Task: estimate the DFT-PBEsol result for hexagonal TaNbC2 [P-6m2, No. 187].
Answer: lowest optical phonon at the zone centre (negative if imaginary) 211.6 cm⁻¹

Task: estimate the GLLB-SC result for tetragonal AlB2N3 [I-4m2, No. 119].
Answer: hole mass (harmonic mean over directions) 0.883 m_e

Q: What does DFT (r2SCAN) give for tetragonal WMoAgAl5 [P4/mmm, No. 123]?
A: The bulk modulus is 157 GPa.

Q: What does DFT-PBE give for trigonal TiAl (titanium aluminide) [P-3m1, No. 164] (2 + 2 superlattice)?
A: The volume is 16.9 Å³ per atom.

Task: estimate the DFT-PBE result for hexagonal Ru2Si [P-62m, No. 189] (on the lattice of Pd2Si).
Answer: density of states within about 0.2 eV of the Fermi level 1.246 states/eV per atom, spin polarisation near the Fermi level -14.81 % and largest spin moment on one atom 0.234 μB

Task: estimate the DFT-PBEsol result for MoW2 [I4/mmm].
Answer: density 16.49 g/cm³, mean distance to the nearest neighbour 2.723 Å, lattice constant a 3.145 Å, lattice constant c 9.438 Å and mean distance from the Mo site to its 8 nearest neighbours 2.723 Å

Task: estimate the DFT-PBEsol result for hexagonal HfTaN2 [P-6m2, No. 187] (on the lattice of HfMoN2) (remark: without LO-TO splitting).
Answer: highest zone-center phonon frequency 682 cm⁻¹

Task: estimate the DFT-PBE result for tetragonal ScAlN2 [P-4m2, No. 115] (+0.75% biaxial strain in the (100) plane).
Answer: calculated smallest direct gap 2.921 eV

Task: estimate the PET-OMAD-S (machine-learned potential) result for rhombohedral LiNO3 (lithium nitrate) [R-3c, No. 167].
Answer: elastic constant C44 21.97 GPa, highest zone-centre vibration of the computed cell 1384 cm⁻¹, Poisson's ratio (Hill average) 0.205, longitudinal speed of sound in a polycrystal 5.938 km/s, transverse speed of sound in a polycrystal 3.618 km/s and elastic Debye temperature 562.5 K

Q: What does DFT-PBEsol give for α-tin?
A: The density is 5.646 g/cm³, the mean distance to the nearest neighbour is 2.831 Å, the lattice constant a is 6.537 Å and the mean distance from the Sn site to its 4 nearest neighbours is 2.831 Å.
Experimentally, it has a density of 5.77 g/cm³ (α (gray tin, diamond cubic)) and a = 6.489 Å (gray, 298 K).

Q: What does DFT-PBEsol give for CdAg2S2 [P-3m1]?
A: The shear modulus (Hill average) is 10.71 GPa, the Young's modulus (Hill average) is 30.79 GPa, the elastic constant C11 is 91.40 GPa, the elastic constant C12 is 87.19 GPa, the elastic constant C13 is 69.11 GPa and the elastic constant C33 is 107.9 GPa.

Task: estimate the GLLB-SC result for cubic aluminum antimonide (+1% biaxial strain in the (001) plane).
Answer: calculated smallest direct gap 2.490 eV
Experimentally, unstrained AlSb (zincblende, F-43m) has a smallest direct gap of 2.22 eV.

Q: What does DFT-PBEsol give for half-Heusler HfPtGe [F-43m]?
A: The volume is 18.9 Å³ per atom.

Task: estimate the DFT-PBEsol result for cubic BAs [F-43m].
Answer: lattice constant a 4.778 Å, density 5.222 g/cm³, mean distance to the nearest neighbour 2.069 Å and mean distance from As to its 4 nearest neighbours 2.069 Å
When it is measured, a = 4.777 Å and the density is 5.22 g/cm³ (zincblende, 300 K).

Q: What does DFT-PBEsol give for trigonal AgCuGe2 [P-3m1, No. 164] (on the lattice of AgCuSn2)?
A: The resistivity times mean free path, ρλ (in the basal plane) is 9.529 10⁻¹⁶ Ω m² and the resistivity times mean free path, ρλ (along c) is 17.74 10⁻¹⁶ Ω m².

Q: What does PBE+U give for tetragonal MgZn2Se3 [I-4m2, No. 119]?
A: The hole mass (harmonic mean over directions) is 0.327 m_e.

Q: What does DFT-PBEsol give for hexagonal diamond Si [P63/mmc]?
A: The shear modulus (Hill average) is 60.44 GPa, the Young's modulus (Hill average) is 149.2 GPa, the elastic constant C11 is 184.6 GPa, the elastic constant C12 is 54.66 GPa and the elastic constant C13 is 37.81 GPa.
Experiment gives Si (Fd-3m) a shear modulus of 64.1 GPa. Experiment gives Si (phase not stated) a Young's modulus of 160 GPa (polycrystal, microscale structure).

Q: What does PET-OMAD-S (machine-learned potential) give for alpha′-Ag3In [Pm-3m] (at 7.5 GPa) (remark: without LO-TO splitting)?
A: The highest zone-center phonon frequency is 187 cm⁻¹.

Task: estimate the DFT-PBEsol result for trigonal AlBPSb [P3m1, No. 156] (at 6 GPa).
Answer: lattice constant a 3.676 Å, lattice constant c 6.234 Å, density 4.336 g/cm³, mean distance to the nearest neighbour 2.118 Å, shortest distance from P to its first shell of neighbours 1.957 Å and longest distance from P to its first shell of neighbours 1.957 Å

Q: What does PET-MAD-S 1.6 (machine-learned potential) give for MoPd3 [I4/mmm] (remark: without LO-TO splitting)?
A: The highest zone-center phonon frequency is 206 cm⁻¹.

Q: What does DFT-PBEsol give for tetragonal HfMoSi4 [P4/mmm, No. 123]?
A: The resistivity at 300 K is 20.3 μΩ cm.

Task: estimate the GFN1-xTB (tight binding) result for cubic Nb (niobium) [Im-3m, No. 229] (-2% uniaxial strain along [110]).
Answer: volume 19.0 Å³ per atom
Experimentally, unstrained Nb (Im-3m) has a volume of 17.98 Å³/atom (diffraction).

Task: estimate the DFT (LDA) result for half-Heusler TaFeSb.
Answer: mean electron effective mass 0.33 electron masses

Q: What does DFT-PBEsol give for tetragonal TiZr3N4 [P4/mmm, No. 123]?
A: The resistivity at 300 K is 21.5 μΩ cm.